Formula & Symmetry & Theory & Remark & Result & measured \\
\hline
Li$_4$FeCr$_3$O$_8$ (lithium iron chromium oxide) & C2/m & r²SCAN+U & - & volumetric mass density 4.32 g/cm3; decomposition energy (negative if stable) 7 meV atom⁻¹ & - \\
SrCaMgP$_2$ (strontium calcium magnesium phosphide) & P3m1 & r²SCANh & - & average volume per atom 26.0 Å3/atom & - \\
KSbS$_2$ & R-3m & HSE06 & - & computed E$_g$ 1.55 eV & KSbS2 (C2/c): band gap = 1.67 eV (polycrystal, 300 K, database entry flagged as not calculated) \\
TmMg$_4$Ir$_4$ intermetallic & I4/m & r²SCAN & 4f levels left out & computed E$_g$ 0.00 eV & - \\
NiPdBi$_2$ intermetallic & P-3m1 & r²SCAN & - & magnetic moment per atom 0.00 μ_B/atom & - \\
Mn$_5$O$_8$ (manganese oxide) & R-3m & r²SCAN+U & - & computed E$_g$ 0.89 eV & - \\
ScPtGa$_4$ intermetallic & Cmcm & r²SCAN & - & formation energy -0.61 eV atom⁻¹ & - \\
LiYSiO$_4$ & P2$_1$/c & r²SCAN & - & average volume per atom 11.9 Å3/atom & - \\
KYCd$_2$Te$_4$ (potassium yttrium cadmium telluride) & C2/m & HSEsol & - & computed E$_g$ 2.31 eV & - \\
ScHf3Ni2 & Fmm2 & PBE & - & computed E$_g$ 0.00 eV & - \\
ReNCl$_2$F$_3$ & P-1 & r²SCAN & - & average volume per atom 21.0 Å3/atom & - \\
MgCN2 & I-4m2 & r²SCAN & - & average volume per atom 13.9 Å3/atom & - \\
YMnFeO$_4$ (yttrium manganese iron oxide) & P2$_1$/m & r²SCAN & - & formation energy -2.55 eV atom⁻¹ & - \\
Cs$_2$SbBrCl$_6$ & Fm-3m & HSE06 & - & computed E$_g$ 1.03 eV & - \\
Sr$_2$CuBS$_4$ & Fddd & PBE & - & average volume per atom 21.2 Å3/atom & - \\
thortveitite-type manganous pyrophosphate & - & r²SCAN+U+rVV10 & - & largest atomic magnetic moment 4.24 μ_B; magnetic polarization J 0.00 T; lowest energy among non-FM spin configurations, referenced to FM -3 meV per magnetic atom & - \\